DFT results

Calculations on the (10-12) facet of La$_5$Pb$_3$ (space group P6$_3$/mcm, hexagonal) with r2SCAN+rVV10 yield an electron work function of 3.2 eV.

With r2SCANh, we obtain for Ba$_{12}$Sr$_4$PtTi$_{15}$O$_{48}$ (space group Cm, monoclinic) a computed E$_g$ (with SOC) of 3.12 eV, a density of 6.06 g/cm^3 and an energy relative to competing phases of 9 meV atom⁻¹.

Calculations on Y$_5$InSe$_4$ (space group I4/m, tetragonal) (face: (0 0 1)) with a learned potential, on slabs that it relaxed and DFT didn't yield a mean surface energy γ of the equilibrium morphology (slabs relaxed by ML force field, not by DFT) of 0.79 J m-2, a Wulff area fraction of the main facet family from slabs relaxed with a machine-learning potential but not with DFT of 58 %, a Wulff shape flatness (MLIP-relaxed slabs, no DFT relaxation) of 1, an equilibrium crystal shape (ECS) elongation from MLFF-relaxed slabs without DFT relaxation of 1, a sphericity Ψ of the Wulff construction from slabs optimized with a machine-learned interatomic potential and not with DFT of 0.83 and a relative area of the {001} form in the equilibrium morphology (slabs optimised with a machine-learning force field, not by DFT) of 32.7 %.

With r2SCAN, we obtain for Fe$_6$CoGe (space group R-3m, rhombohedral) a density of 8.22 g/cm^3, an energy relative to competing phases of 27 meV atom⁻¹ and a density of states at the Fermi energy of 0.46 per eV per atom.

Calculations on the (010) surface of Y2Mo3O12 (space group C2/c) with the study of adsorption in HSE06 (starting from r2SCAN's structures) yield an E$_{ads}$(H) from HSE06 of -0.28 eV.

With HSE06, we obtain for Mg4TeSe2S (space group Pmn21) a magnetization M of 0.0 μB/atom.

With r2SCAN, we obtain for AgZnGaS3 (space group C2221) an enthalpy of formation of -0.7 eV per atom.

Calculations on BiCuTe$_2$ (space group P3m1, trigonal) with r2SCAN+rVV10 yield a magnetization M of 0.0 μB/atom.

With r2SCAN+U, we obtain for CrTi$_2$F$_9$ (space group Cm, monoclinic) a density of 2.98 g/cm^3 and an energy relative to competing phases of 14 meV atom⁻¹.

Calculations on a neutral O vacancy defect in Cu$_6$SnO$_8$ (space group Fm-3m, cubic) with r2SCAN yield a ΔM$_{tot}$ per vacancy of 0.00 μB.

Calculations on AgPtO$_2$ (space group P2/m, monoclinic) with G₀W₀@r2SCAN (with r2SCAN's spin-orbit coupling added) yield a computed direct QP gap (G₀W₀+SOC) of 1.67 eV and a smallest vertical gap minus band gap by single-shot GW including spin-orbit effects of 0.28 eV.

Calculations on CaNb$_2$O$_6$ (space group Pbcn, orthorhombic) with r2SCAN+rVV10 yield a Wulff-averaged surface energy of 1.19 J m-2, a relative area of the most exposed facet family in the Wulff construction of 67 %, a flatness of the crystal's equilibrium form of 1.18, a particle elongation (Gibbs–Wulff construction) of 1.01, a sphericity of the Wulff shape of 0.91 and a 5 nm particle formation energy of -3.051 eV per atom.

With r2SCAN, we obtain for Hf$_{36}$Sn$_{18}$GeP$_{17}$ (space group P-3m1, trigonal) a V/N of 21 Å3/atom.

With HSE06, we obtain for Zn$_{12}$HfTi$_{23}$O$_{60}$ (space group Cm, monoclinic) a computed E$_g$ (with SOC) of 4.47 eV.

With r2SCAN+U, we obtain for Cr$_2$UO$_6$ (space group P-31m, trigonal) an enthalpy of formation of -2.7 eV per atom.

Calculations on HfTa$_4$Mo$_5$ (space group P4/mmm, tetragonal) with r2SCAN yield a shear modulus of elasticity of 61 GPa and a modulus of elasticity in tension of 167 GPa.

Calculations on Zr$_2$I$_3$Cl$_3$ (space group Amm2, orthorhombic) with r2SCAN+rVV10 yield an enthalpy of formation of -1.6 eV per atom.

With r2SCAN+rVV10, we obtain for Hg2GeSe4 (space group I-4) (gap: HSE06, wavelength: 589, thickness: 500) a computed Kane parameter E$_p$ for the transition across the lowest direct bandgap of 5.39 eV.

With r2SCAN, we obtain for NiRhAs (space group P4mm, tetragonal) (remark: the magnetic order is undecided) a maximum on-site magnetic moment of 0.90 μB, a net magnetization of 0.07 T, a modulus of the electron spin polarization P(E$_F$) of 33 % and a FM stabilisation energy against the most favourable competing order of 1 meV per magnetic atom.

Calculations on the (112) facet of LaAg$_2$Al$_2$ (space group P4/nmm, tetragonal) with the study of adsorption in HSE06+D4 (starting from r2SCAN's structures) yield an adsorption energy ΔE_O calculated with HSE06+D4 of -2.27 eV.

With r2SCAN, we obtain for the (001) facet of Mg$_4$InAl$_3$Cr$_4$S$_{16}$ (space group P2/m, monoclinic) (remark: may be polar) a surface formation energy of 0.8 J m-2.

In experiments on MnFe2O4 (Fd-3m), the volume is 10.96 Å³/atom (diffraction). With HSE06, we obtain for spinel MnFe$_2$O$_4$ a V/N of 11 Å3/atom.

With r2SCAN, we obtain for the (10-10) facet of HfTa$_2$ (space group P6$_3$/mmc, hexagonal) a ΔE_H* (r2SCAN) of -1.266 eV.

With the study of doping limits (r2SCAN, against HSE06's band edges), we obtain for Cu$_2$HgSiSeS$_3$ (space group Cm, monoclinic) a depth of the n-type pinning level below the bottom of the conduction band of 0.63 eV, a p-type pinning level E$_{pin}$ − E$_{VBM}$ of 0.06 eV and a larger of the n-type and p-type doping limits of 0.63 eV.

With r2SCAN+rVV10, we obtain for LiRh2Sb (space group Fm-3m) a magnetization M of 0.0 μB/atom.

Calculations on the (0001) facet of HfBr (space group R-3m, rhombohedral) with RPBE yield a H adsorption energy (RPBE) of 0.263 eV, a CO adsorption energy (RPBE) of -0.01 eV and a ΔE_H* − ΔE_CO* from RPBE of 0.27 eV.

With r2SCAN, we obtain for a neutral Se vacancy in Cu2GaAlSe4 (space group P2221) a ΔM$_{tot}$ per vacancy of 0.00 μB.

Calculations on the (011) facet of Cd(HF$_2$)$_2$ (space group Fddd, orthorhombic) with HSE06, as a correction to r2SCAN+rVV10 yield a HSE06 depth of the valence band maximum below the vacuum level of 10.89 eV and an electron affinity χ of the lowest-energy surface calculated with HSE06 of 3.69 eV.

Calculations on the (101) surface of Bi2O2Se (space group I4/mmm) with r2SCAN+rVV10 yield a surface formation energy of 0.7 J m-2.

Calculations on Ti$_2$Ag (space group I4/mmm, tetragonal) with PBEsol yield a density of 6.79 g/cm^3, an energy relative to competing phases of -15 meV atom⁻¹ and a density of states at the Fermi energy of 0.68 per eV per atom.

With r2SCAN, we obtain for Nb$_3$Be$_2$B$_4$ (space group Cmmm, orthorhombic) a density of 6.39 g/cm^3, an energy relative to competing phases of 69 meV atom⁻¹, a cohesive energy of 6.41 eV per atom and a density of states at the Fermi energy of 0.17 per eV per atom.

Calculations on Pd$_7$TlGe$_2$ (space group C2/m, monoclinic) with r2SCAN yield a bulk modulus of 143 GPa.